DFT results

Compound & Symmetry & System & Method & Remark & Result & measured \\
\hline
half-Heusler PtHfGe & F-43m & (110) plane strained biaxially by +2% & DFT-PBEsol & - & ρ 12.70 g/cm3; ⟨d$_{NN}$⟩ 2.645 angstrom; minimum first-shell distance around Hf 2.653 angstrom; first-shell Hf bond distance (max.) 2.681 angstrom; out-of-plane strain ε$_⊥$ for the (110) orientation -1.758 % & - \\
trigonal Al$_3$NiAg & P3m1 & - & DFT-PBEsol & without LO-TO splitting & highest Γ-point phonon frequency 373 cm⁻¹ & - \\
C40 NbSi2 & P6422 & - & DFT (LDA) & - & ΔH$_f$ -0.64 eV/atom & formation enthalpy = -0.464 eV/atom (298 K) \\
4H-zinc sulfide & P6$_3$mc & - & PET-OMat-S+D3(BJ) (machine-learned potential) & - & direction-averaged lattice contribution to the thermal conductivity at room temperature 33.49 W m⁻¹ K⁻¹; κ$_L$ (⊥ c, 300 K) 34.23 W m⁻¹ K⁻¹; c-axis lattice thermal conductivity at room temperature 32.01 W m⁻¹ K⁻¹; lattice thermal conductivity (κ$_{xx}$ + κ$_{yy}$ + κ$_{zz}$)/3 at room temperature with one isotope per element 37.70 W m⁻¹ K⁻¹ & ZnS (phase not stated): thermal conductivity = 27 W/(m K) (grade ZnS(m)); ZnS (wurtzite, P63mc): thermal conductivity = 27 W/(m K) (in the basal plane); ZnS (zincblende, F-43m): thermal conductivity = 26.4 W/(m K) (273 K, natural mineral) \\
α-titanium & - & (0001) plane strained biaxially by -0.8% & DFT-PBEsol & - & out-of-plane strain ε$_⊥$ for the (0001) orientation 0.683 % & - \\
WAs2 & C2/m & - & optB88-vdW & - & theoretical band gap 0.00 eV & - \\
hexagonal Hf$_2$TaN$_3$ & P-6m2 & - & DFT-PBEsol & - & D(E) averaged from about 0.2 eV below to about 0.2 eV above E$_F$ 0.572 states/eV per atom; ħω_p (directional average) 4.307 eV; in-plane Drude plasma frequency 4.685 eV; Drude plasma energy ħω_p along the c axis 3.428 eV; ρ$_{0λ}$ averaged over transport directions 10.35 10⁻¹⁶ Ω m²; bulk resistivity × MFP, basal plane 8.284 10⁻¹⁶ Ω m² & - \\
L12 Cu$_3$Pt & - & - & PET-OMAD-S (machine-learned potential) & - & ΔH$_f$ -0.13 eV/atom & formation enthalpy = -43.19 kJ/mol (powder, direct synthesis calorimetry) \\